Computed values

In experiments on unstrained BiO2 (C2/c), the volume is 13.98 Å³/atom (diffraction).
Q: What does r2SCAN give for BiO2 (C2/c, No. 15) (+2% uniaxial strain along [001])?
A: The volume is 15 Å^3/atom.

As measured, In (I4/mmm) has a volume of 26.02 Å³/atom (diffraction).
Q: What does vdW-DF-C09 give for In (R-3m, No. 166)?
A: The volume is 26 Å^3/atom.

Q: What does MACE-MPA-0 (machine-learned potential) give for InGaAlAs3 (Cc, No. 9)?
A: The compression modulus is 62 GPa.

Task: estimate the mBJ result for Cd2Zn2S3Se (Pmm2, No. 25).
Answer: hole effective mass mh* harmonically averaged over directions 0.585 m_0

Q: What does PBEsol give for Ga2SiTe (I-42d, No. 122)?
A: The lowest zone-center optical phonon frequency (negative if imaginary) is 57.27 1/cm.

Q: What does r2SCAN give for WGeSi (C2/c, No. 15)?
A: The mean W-site bond distance (CN = 10) is 2.673 angstrom.

Q: What does HSEsol+SOC give for PtPd2Si2 (P4/mbm, No. 127)?
A: The calculated bandgap is 0.0 eV.

Q: What does LDA give for Sr5S4Se (C2/m, No. 12) (remark: doubtful: it includes the strain energy of another functional's geometry)?
A: The E_form is -2.3 eV per atom.

Q: What does SevenNet-l3i5 (machine-learned potential) give for Ta4Ti3 (P6/mmm, No. 191)?
A: The stiffness matrix element C44 is 37.22 GPa, the νH is 0.410, the polycrystalline longitudinal sound velocity is 4.289 km/s, the transverse acoustic velocity vT in polycrystalline form is 1.673 km/s and the ΘD (elastic) is 216.4 K.

Task: estimate the HSE06 result for CsZnTlF4 (I4mm) (remark: without LO-TO splitting).
Answer: highest optical phonon frequency at Γ 390 1/cm

Q: What does LDA give for Ni2GaSb (P-6m2, No. 187) (on the lattice of Ni2SnSb)?
A: The density of states N(E) averaged over approximately EF ± 0.2 eV is 0.562 states/eV per atom and the average Fermi velocity is 6.157 10⁵ m/s.

Task: estimate the r2SCAN result for CuGaSiSe4 (I-4).
Answer: volume 23 Å^3/atom

Q: What does PBEsol give for Ti4GaSn (P-6m2, No. 187) (-4.5% biaxial strain in the (11-20) plane) (remark: without LO-TO splitting)?
A: The highest optical phonon frequency at Γ is 373 1/cm.

Measurements on unstrained ZnS (F-43m) find a highest zone-centre phonon of 277 cm⁻¹ (Raman scattering at room temperature).
Q: What does PBEsol give for zinc-blende ZnS (F-43m, No. 216) (-2% biaxial strain in the (111) plane) (remark: without LO-TO splitting)?
A: The highest optical phonon frequency at Γ is 293 1/cm.

Task: estimate the PBEsol result for CrB-type YGe (Cmcm) (+3.6% shear strain between [010] and [100]).
Answer: lowest zone-center optical phonon frequency (negative if imaginary) 107.5 1/cm

Task: estimate the PBEsol result for Mg4TeSe3 (Pm-3m).
Answer: calculated bandgap 1.2 eV

Task: estimate the r²SCAN+SOC result for W2Nb2GeSi7 (P4mm).
Answer: density of states N(E) averaged over approximately EF ± 0.4 eV 0.234 states/eV per atom

Task: estimate the r2SCAN result for Sc2TiN2 (Immm, No. 71).
Answer: volume 13 Å^3/atom

Task: estimate the r2SCAN result for Ti2SnGeO8 (Cmmm, No. 65).
Answer: volume 11 Å^3/atom

In experiments on CrB2 (hexagonal, P6/mmm), the formation enthalpy is -0.4336 eV/atom (298 K).
Q: What does r2SCAN give for CrB2 (R-3m, No. 166)?
A: The E_form is -0.3 eV per atom.

Task: estimate the LDA+U result for SrPbV2O8 (P-3, No. 147) (on the lattice of SrGeV2O8).
Answer: average high-frequency dielectric constant 4.514, long-wavelength index of refraction (isotropic average) 2.125 and birefringence (ne − no) -0.008

Task: estimate the HSE06 result for CuIn2 (P4/nmm).
Answer: calculated bandgap 0.0 eV

Task: estimate the MACE-MPA-0 (machine-learned potential) result for BeAg2SiO4 (I-4, No. 82).
Answer: lowest zone-center optical phonon frequency (negative if imaginary) 64.95 1/cm

Task: estimate the HSE12s result for Pt4Pd6LiAu (I4/mmm, No. 139).
Answer: calculated bandgap 0.0 eV

Task: estimate the r2SCAN result for RbSrAs (P4/nmm, No. 129).
Answer: volume 40 Å^3/atom

Task: estimate the PBEsol result for D022 TaPd3 (I4/mmm, No. 139) (+3.6% uniaxial strain along [100], other dimensions held) (remark: without LO-TO splitting).
Answer: highest optical phonon frequency at Γ 198 1/cm

Q: What does TASK give for Na2AsPS4 (P1, No. 1) (+1% uniaxial strain along [001])?
A: The calculated Eg (direct) is 2.195 eV.

In experiments on CdSe (P63mc), the volume is 28.05 Å³/atom (diffraction).
Task: estimate the HSEsol result for wurtzite CdSe (P63mc).
Answer: volume 28 Å^3/atom

Task: estimate the PBEsol result for GaAl2NP2 (P3m1, No. 156) (+1% biaxial strain in the (0001) plane).
Answer: strain energy 2.111 meV per atom and mean in-plane stress σ∥ (positive = tensile) 2.026 GPa

Q: What does HSE06 give for Sn3Ge5 (Cm, No. 8)?
A: The calculated bandgap is 0.0 eV.

Task: estimate the LDA (VWN) result for BaPdO3 (Pm-3m, No. 221).
Answer: calculated bandgap 0.0 eV

Task: estimate the SevenNet-l3i5 (machine-learned potential) result for Cs4TeSeS4 (Cm, No. 8).
Answer: lowest zone-center optical phonon frequency (negative if imaginary) 17.32 1/cm